| Crystal | Symmetry | System | expt. | Method | Result |
|---|---|---|---|---|---|
| NaBiO2 | C2/c | - | - | HSE06 | computed E_gap 1.88 eV |
| MnP-type vanadium arsenide | Pnma | - | band gap = 0 eV (metallic, no gap) | PBEsol | computed E_gap 0.00 eV |
| KPb2SbTe4 | P63/mmc | - | - | r²SCAN | electronic dielectric constant 15.77 |
| In2TiF6 | P63mc | - | - | G₀W₀@r2SCAN (with r2SCAN's spin-orbit coupling added) | computed minimum direct band gap (G0W0+SOC) 5.25 eV; computed Eg,dir − Eg (G0W0+SOC) 0.06 eV |
| Lu2Mg2Ru | I4/mmm | - | - | anisotropic Eliashberg theory in PBEsol | superconducting critical temperature Tc (anisotropic Migdal–Eliashberg) 0.0 K |
| BiCuSCl2 | Cmc21 | - | - | HSE06 | magnetic moment per atom 0.00 μ_B/atom |
| ZnIn4Sb5 | I-4 | - | - | r2SCAN+rVV10 | ρ 5.70 g cm⁻³; energy above the convex hull of competing phases 29 meV/atom; cohesive energy of the solid 2.75 eV atom⁻¹; DOS at EF 0.31 per eV per atom |
| MgPt5As | P4/mmm | - | - | r²SCAN | bulk resistivity at room temperature 15.3 micro-ohm cm |
| CaPtGa | Pnma | - | - | r²SCAN | magnetic moment per atom 0.00 μ_B/atom |
| BaIr2P2 | I4/mmm | - | superconducting temperature = 2.1 K (by resistivity and magnetisation, on a polycrystal) | isotropic Eliashberg theory in PBEsol | isotropic Eliashberg Tc 1.8 K |
| aluminum antimonide | - | - | - | an optimally tuned hybrid (PBE-based) | tuned short-range Fock exchange fraction α 26.6 %; second central moment of the Wannier function used in the tuning procedure 3.82 Å² |
| CsLiMoO4 | F-43m | - | optical gap = 4.2 eV (single crystal, optical absorption edge) | HSE06 | computed min. direct gap 6.12 eV |
| W2ReSi2 | P4/mbm | - | - | r²SCAN | average volume per atom 14.0 Å³/atom |
| Cs3BiF6 | Fm-3m | - | - | r2SCAN+rVV10 | ρ 4.78 g cm⁻³; cohesive energy of the solid 3.84 eV atom⁻¹ |
| BiScSe2 | R-3m | - | - | r2SCAN+rVV10 | average volume per atom 27.2 Å³/atom |
| rubidium auride | Pm-3m | - | - | r2SCAN+rVV10 | computed Kane energy parameter of the lowest vertical band-to-band transition 13.47 eV; computed blueshift of the optical absorption onset from the electronic band gap 1.39 eV |
| Cd2SiS4 | I-42m | - | - | r2SCAN+rVV10 | ρ 3.73 g cm⁻³; energy above the convex hull of competing phases 7 meV/atom; cohesive energy of the solid 3.61 eV atom⁻¹ |
| Si4O7S | R3m | - | - | HSE06 | computed min. direct gap 6.14 eV |
| ZrSBr | Pmmn | - | - | r2SCAN+rVV10, from the optical spectrum | intraband plasma energy ħω_p 3.92 eV |
| YbHfO3 | Pnma | temperature: 300 | - | Boltzmann equation in r2SCAN | directionally averaged lattice contribution to the thermal conductivity at 300 K (DFT, r2SCAN) 5.31 W m-1 K-1; lowest directional κL at 300 K (r2SCAN, phonon BTE) 5.10 W m-1 K-1; ratio of largest to smallest principal lattice thermal conductivity at 300 K from the phonon Boltzmann equation at the r²SCAN level 1.10; mode-averaged phonon linewidth normalized by frequency at 300 K with the r2SCAN meta-GGA 2.5 %; proportion of κL due to wave-like phonon tunnelling at 300 K (Boltzmann equation, r2SCAN) 7 % |
| LiBa2AgH6 | P4/mmm | carriers: electrons | - | a calculation of masses (PBEsol's bands fitted to HSE06's, without spin-orbit coupling) | smallest principal electron effective mass (HSE06) 0.46 mₑ; HSE06 electron effective mass along the heaviest direction 0.97 mₑ; conduction-band DOS effective mass from HSE06 1.21 mₑ; assured electron density-of-states effective mass (HSE06) 0.66 mₑ; electron complexity factor (HSE06) 3.2; assured electron Fermi-surface complexity factor Nv*K* at the HSE06 level 1.5 |
| ScHSe | P-6m2 | - | - | a calculation of masses (PBEsol's bands fitted to HSE06's, with spin-orbit coupling) | electron complexity factor (HSE06) 1.4; conduction-band DOS effective mass from HSE06 1.08 mₑ; smallest principal electron effective mass (HSE06) 0.69 mₑ; HSE06 electron effective mass along the heaviest direction 2.10 mₑ; HSE06 minimum direct CB1–CB2 splitting near the CBM 0.02 eV; assured electron Fermi-surface complexity factor Nv*K* at the HSE06 level 1.4 |
| CsPb2Nb3O10 | Pmc21 | - | - | r2SCAN, averaged at 300 K | average hole effective mass 0.91 mₑ |
| KGa2AsSe2 | P-4m2 | - | - | r2SCAN+rVV10 | ρ 4.58 g cm⁻³; cohesive energy of the solid 3.43 eV atom⁻¹ |
| SrMg2In2 | I4/mmm | - | - | PBEsol | computed E_gap 0.00 eV |
| RbIO4 | I41/a | - | density = 3.918 g/cm³ (tetragonal H0_4) | r²SCAN | ρ 4.01 g cm⁻³; energy above the convex hull of competing phases 83 meV/atom; cohesive energy of the solid 2.99 eV atom⁻¹ |
| K2VMo5S6 | Pm | - | - | r2SCAN+rVV10 | energy above the convex hull of competing phases 48 meV/atom |
| AuSbTe | Pca21 | - | - | r2SCAN+D4 | E_f -0.09 eV atom⁻¹ |
| Sr2Au5Cd6O2 | I4/mmm | - | - | r2SCAN+rVV10 | ρ 11.18 g cm⁻³; energy above the convex hull of competing phases 69 meV/atom; cohesive energy of the solid 3.34 eV atom⁻¹; DOS at EF 0.19 per eV per atom |
| KNaLuF5 | C2221 | - | - | HSE06 | computed E_gap 8.99 eV |
| Cs3RhClF5 | Cm | - | - | QSGW | lowest direct quasiparticle bandgap at the QSGW level 7.38 eV |
| RbWO3 | Pm-3m | - | - | PBEsol | bulk resistivity at room temperature 7.0 micro-ohm cm |